{"compound": "Ni2Ta5Ge3", "space_group": "P21/m, #11", "method": "DFT-r2SCAN", "magnetization M [μ_B/atom]": 0.0}
{"compound": "AlGa2N3", "space_group": "Cmc21, #36", "method": "DFT-r2SCAN", "ε_elec from r2SCAN": 4.96}
{"compound": "SnCaNaK", "space_group": "P-3m1, #164", "method": "DFT-HSE06", "calculated E_gap [eV]": 0.2}
{"compound": "CaSrSb", "space_group": "I4/mmm, #139", "system": "non-spin-polarized", "method": "DFT-r2SCAN", "ΔEf [eV/atom]": -1.1}
{"compound": "MgGe2F6", "space_group": "C2/c, #15", "method": "a learned potential, Reuss's bound at 300 K, on a structure that the potential relaxed and DFT didn't", "Reuss bulk modulus at 300 K from a machine-learning interatomic potential [GPa]": 7.3}
{"compound": "PdSrCl4", "space_group": "I4/mcm, #140", "method": "r2SCAN+rVV10", "ΔEf [eV/atom]": -1.8}
{"compound": "BeLiN", "space_group": "P21/c, #14", "method": "DFT-r2SCAN", "volumetric mass density [g/cc]": 2.10, "energy above the convex hull of competing phases [meV/atom]": 46, "cohesion energy [eV/atom]": 4.34}
{"compound": "BiTlF6", "space_group": "R-3, #148", "method": "DFT-PBE", "magnetization M [μ_B/atom]": 0.0}
{"compound": "VLiSiO5", "space_group": "P21/m, #11", "method": "DFT-r2SCAN", "atomic volume [Å3/atom]": 11}
{"compound": "CrMnLiS4", "space_group": "Imma, #74", "method": "DFT-PBE", "atomic volume [Å3/atom]": 18}
{"compound": "Ni2KP", "space_group": "Pmmn, #59", "method": "DFT-PBE", "calculated E_gap [eV]": 0.0}
{"compound": "AlTlKF5", "space_group": "Amm2, #38", "method": "DFT-r2SCAN", "calculated E_gap [eV]": 4.9}
{"compound": "ZnAl2S4", "space_group": "Pc", "method": "r2SCAN+rVV10", "atomic volume [Å3/atom]": 21, "experimental value": "ZnAl2S4 (Fd-3m): volume 17.88 Å³/atom (diffraction)"}
{"compound": "Co3TeO6", "space_group": "R3, #146", "method": "r2SCAN+U+rVV10", "ΔEf [eV/atom]": -1.3}
{"compound": "HgAgTlTe2", "space_group": "Pnma, #62", "method": "G₀W₀@r2SCAN (with r2SCAN's spin-orbit coupling added)", "calculated Eg^dir (G0W0+SOC) [eV]": 0.76, "calculated energy of the minimum direct gap above Eg in G₀W₀ with SO coupling [eV]": 0.05}
{"compound": "Y4Ge2BrCl3", "space_group": "R3m, #160", "method": "HSEsol", "ΔEf [eV/atom]": -1.8}